Computed values

Task: estimate the DFT-PBEsol result for K2NiF4-type strontium orthostannate in I4/mmm, #139.
Answer: volume 14.7 Å³/atom

Task: estimate the DFT-r2SCAN result for body-centered cubic strontium.
Answer: volume 55.6 Å³/atom
In experiments on Sr (Fm-3m), the volume is 56.32 Å³/atom (diffraction).

Task: estimate the SevenNet-l3i5 (machine-learned potential) result for cubic C1 Sn1 W3 in Pm-3m, #221.
Answer: volume 15.3 Å³/atom

Task: estimate the DFT-PBEsol result for rhombohedral silver ferrite (AgFeO$_2$) in R-3m, #166.
Answer: volume 10.8 Å³/atom
Experiment gives it a volume of 12.39 Å³/atom (diffraction).

Task: estimate the PBE+D3(BJ) result for trigonal Mo2 S7 Se1 Sn2 in P3m1, #156.
Answer: volume 19.8 Å³/atom

Q: What does PET-OMAD-S+D3(BJ) (machine-learned potential) give for sphalerite zinc telluride?
A: The volume is 27.0 Å³/atom.
Experimentally, it has a volume of 28.08 Å³/atom (diffraction).

Task: estimate the SevenNet-l3i5 (machine-learned potential) result for In2GaAlSe6 in R3 (+2.25% uniaxial strain along [0001]).
Answer: volume 24.5 Å³/atom

Q: What does DFT-r2SCAN give for orthorhombic Al2 In1 La2 Sb1 in Imm2, #44 (-3% (001) biaxial strain)?
A: The volume is 26.1 Å³/atom.

Q: What does revPBE give for orthorhombic Cd2 Se4 Te1 Zn3 in Imm2, #44 (+3% (001) biaxial strain)?
A: The volume is 29.4 Å³/atom.

Q: What does AM05 give for cubic strontium magnesium tungstate (+3.6% (001) biaxial strain)?
A: The volume is 13.0 Å³/atom.

Task: estimate the AM05 result for B1 cesium fluoride (1 GPa).
Answer: volume 26.5 Å³/atom
Measurements on CsF (Fm-3m) at ambient pressure find a volume of 27.11 Å³/atom (diffraction).

Task: estimate the DFT-r2SCAN result for monoclinic Ag2 Ge1 O6 Rb2 Si1 in C2, #5.
Answer: volume 16.1 Å³/atom

Task: estimate the DFT-r2SCAN result for orthorhombic Ge1 W2 in Ibam, #72.
Answer: volume 15.3 Å³/atom

Q: What does MACE-MPA-0 (machine-learned potential) give for cubic Co1 Ir1 Mn1 Si1 in F-43m, #216?
A: The volume is 12.5 Å³/atom.

Task: estimate the DFT-r2SCAN result for monoclinic Mo7 Ti1 in C2/m, #12.
Answer: volume 15.7 Å³/atom

Task: estimate the DFT-PBEsol result for orthorhombic S4 Sn1 Sr2 in Ama2, #40.
Answer: volume 26.2 Å³/atom
Measurements on it find a volume of 26.61 Å³/atom (diffraction).

Task: estimate the PET-OMAD-S (machine-learned potential) result for trigonal Ge1 O8 Si2 W1 in P3m1, #156.
Answer: volume 21.5 Å³/atom

Task: estimate the MACE-MPA-0 (machine-learned potential) result for rhombohedral lanthanum orthotellurate (La$_2$TeO$_6$) in R-3, #148.
Answer: volume 15.0 Å³/atom

Q: What does DFT-PBE give for IrPtNi2Si4 in Pm (+1% biaxial strain in the (100) plane)?
A: The volume is 13.8 Å³/atom.

Task: estimate the DFT-PBE result for wurtzite AlN in P63mc (+1% biaxial strain in the (0001) plane).
Answer: volume 10.8 Å³/atom
Experimentally, unstrained AlN (P63mc) has a volume of 10.43 Å³/atom (diffraction).

Q: What does DFT (LDA) give for tetragonal Au2 Na2 Se1 Te1 in P4mm, #99?
A: The volume is 21.8 Å³/atom.

Q: What does MACE-MPA-0 (machine-learned potential) give for LiHTa2O6 in R3 (at 10 GPa)?
A: The volume is 9.4 Å³/atom.

Task: estimate the DFT-PBE result for trigonal Al1 Ga2 P3 in P3m1, #156 (-2.4% axial strain in the [1-100] direction).
Answer: volume 20.9 Å³/atom

Q: What does DFT (LDA) give for orthorhombic titanium digermanide (TiGe$_2$) in Immm, #71?
A: The volume is 15.3 Å³/atom.
In experiments on TiGe2 (Fddd), the volume is 15.97 Å³/atom (diffraction).